formula; space group; system; observed; theory; remark; result
WTaS2Se2; P-6m2, #187; -; -; DFT-PBE; -; near-Fermi-level density of states (DOS, window half-width ≈ 0.2 eV) 0.449 states/eV per atom
HfNb4C5; R-3m, #166; (0001) biaxial strain, ε = -1.2%; -; r²SCAN+rVV10; doubtful; near-Fermi-level density of states (DOS, window half-width ≈ 0.2 eV) 0.256 states/eV per atom
CuAg; Pm-3m, #221; -; -; AM05; -; "near-Fermi-level density of states (DOS, window half-width ≈ 0.2 eV) 0.285 states/eV per atom; average vF 12.63 10⁵ m/s; second-order elastic constant C11 133.4 GPa; second-order elastic constant C12 133.8 GPa; second-order elastic constant C44 82.94 GPa"
L12 Pt3Zn; Pm-3m, #221; -; -; DFT-PBEsol; -; near-Fermi-level density of states (DOS, window half-width ≈ 0.2 eV) 0.896 states/eV per atom
TiHf2C2N; I4mm, #107; uniaxial [110] strain of -1.5%; -; DFT-PBEsol; -; "near-Fermi-level density of states (DOS, window half-width ≈ 0.2 eV) 0.229 states/eV per atom; elastic strain energy 4.724 meV/atom; uniaxial stress (+ tensile, − compressive) -9.004 GPa"
HfWC2; Pmm2; -; -; revTPSS; -; "near-Fermi-level density of states (DOS, window half-width ≈ 0.2 eV) 0.747 states/eV per atom; average vF 3.013 10⁵ m/s"
SnSi2CGe2; Imm2, #44; -; -; DFT (LDA); doubtful: the k-mesh, or the interpolation on it, may be too coarse; near-Fermi-level density of states (DOS, window half-width ≈ 0.2 eV) 0.229 states/eV per atom
TiSSe; P3m1, #156; -; -; vdW-DF-cx; -; "near-Fermi-level density of states (DOS, window half-width ≈ 0.2 eV) 0.246 states/eV per atom; average vF 3.668 10⁵ m/s"
Hf2ZrTiSi4; Pm; +1.6% biaxial strain in the (010) plane, other dimensions held; -; revPBE; -; near-Fermi-level density of states (DOS, window half-width ≈ 0.2 eV) 0.281 states/eV per atom
CoAuSn2; P-3m1, #164; -; -; AM05+SOC; -; "near-Fermi-level density of states (DOS, window half-width ≈ 0.2 eV) 0.561 states/eV per atom; average vF 6.042 10⁵ m/s"
tetrataenite (FeNi); -; (001) biaxial strain, ε = +2%; unstrained Fe0.5Ni0.5 (alloy, Fm-3m): ordered moment = 2.6 μB (for Fe, neutron diffraction and magnetometry); PW91; -; "near-Fermi-level density of states (DOS, window half-width ≈ 0.2 eV) 0.639 states/eV per atom; average vF 4.567 10⁵ m/s; spin polarization P close to the Fermi level -45.58 %; largest single-site spin moment (m_max) 2.636 Bohr magnetons"
WTeSe6; R-3; -; -; DFT-PBEsol; -; near-Fermi-level density of states (DOS, window half-width ≈ 0.2 eV) 0.592 states/eV per atom
Bi3Sb2Te5; R-3m; at 4.5 GPa; -; DFT-PBE; -; near-Fermi-level density of states (DOS, window half-width ≈ 0.2 eV) 0.514 states/eV per atom
NbWO4; I-4m2; -; -; MS2; -; near-Fermi-level density of states (DOS, window half-width ≈ 0.2 eV) 0.237 states/eV per atom
Ag5CuSn2; Pmm2, #25; (010) biaxial strain, ε = -3%; -; DFT-PBE; -; "near-Fermi-level density of states (DOS, window half-width ≈ 0.2 eV) 0.275 states/eV per atom; avg. in-plane stress (+ = tension) -2.395 GPa"
hexagonal WN; P-6m2, #187; biaxially strained by +2% in the (0001) plane, cell otherwise fixed; -; DFT-PBEsol; -; "near-Fermi-level density of states (DOS, window half-width ≈ 0.2 eV) 0.512 states/eV per atom; average vF 7.024 10⁵ m/s; elastic strain energy 21.31 meV/atom; avg. in-plane stress (+ = tension) 16.22 GPa"
AgIn; Pm, #6; (001) biaxial strain, ε = -0.8%; -; DFT-PBEsol; doubtful: the cells may differ in a second way, such as a distortion that only some of them made, so their differences needn't come from the stated change; "near-Fermi-level density of states (DOS, window half-width ≈ 0.2 eV) 0.296 states/eV per atom; elastic strain energy 0.037 meV/atom; avg. in-plane stress (+ = tension) 0.422 GPa"
alpha-Ti; P63/mmc; -; plasma energy = 2.52 eV (Drude fit by eye to infrared optical constants); DFT-PBE; -; "near-Fermi-level density of states (DOS, window half-width ≈ 0.2 eV) 1.093 states/eV per atom; average vF 2.715 10⁵ m/s; orientationally averaged unscreened plasma frequency 3.960 eV; ħω_p,ab 3.925 eV; c-axis Drude plasma frequency 4.030 eV; (ρλ)_avg over directions 11.36 10⁻¹⁶ Ω m²"
NaBiRu2O6; Cmm2, #35; -; -; RPBE; -; near-Fermi-level density of states (DOS, window half-width ≈ 0.2 eV) 0.522 states/eV per atom
AgGaSeTe; P3m1, #156; uniaxial strain ∥ [0001]: -2.4%, transverse dimensions constant; -; DFT-PBEsol; -; "near-Fermi-level density of states (DOS, window half-width ≈ 0.2 eV) 0.351 states/eV per atom; average vF 6.583 10⁵ m/s; uniaxial stress (+ tensile, − compressive) -2.920 GPa"
CoPt2Ni2Si4; P3m1; -0.5% uniaxial strain along [0001]; -; DFT (LDA); -; "near-Fermi-level density of states (DOS, window half-width ≈ 0.2 eV) 0.481 states/eV per atom; elastic strain energy 0.207 meV/atom; uniaxial stress (+ tensile, − compressive) -1.050 GPa"
NiCu3; Pmmm, #47; (001) biaxial strain, ε = -3.6%; -; DFT-PBE; -; "near-Fermi-level density of states (DOS, window half-width ≈ 0.2 eV) 0.489 states/eV per atom; average vF 5.194 10⁵ m/s; avg. in-plane stress (+ = tension) -9.680 GPa"
CuBiF4; Cmmm; at 12 GPa; -; revTPSS; doubtful; near-Fermi-level density of states (DOS, window half-width ≈ 0.2 eV) 0.329 states/eV per atom
Zr2AlC MAX phase; P6_3/mmc, #194; uniaxial [0001] strain of +1%; -; DFT-PBEsol; -; "near-Fermi-level density of states (DOS, window half-width ≈ 0.2 eV) 0.339 states/eV per atom; elastic strain energy 1.038 meV/atom; uniaxial stress (+ tensile, − compressive) 2.052 GPa"